3R-WSe2 [R3m] / GFN1-xTB (tight binding) (remark: doubtful: it relaxed to a cell whose proportions differ from the given one's by over 8%) / volume per atom: 19 Å^3/atom [experimental value: WSe2 (P63/mmc): volume = 20.26 Å³/atom (diffraction)]
InAl4N4Sb [No. 82] / PET-MAD-S 1.6 (machine-learned potential) / volume per atom: 14 Å^3/atom
Ca2MgHf9N3 [No. 164] / PBEsol / volume per atom: 18 Å^3/atom
Mg4AgIn5 [P4/mmm] / r2SCAN / volume per atom: 22 Å^3/atom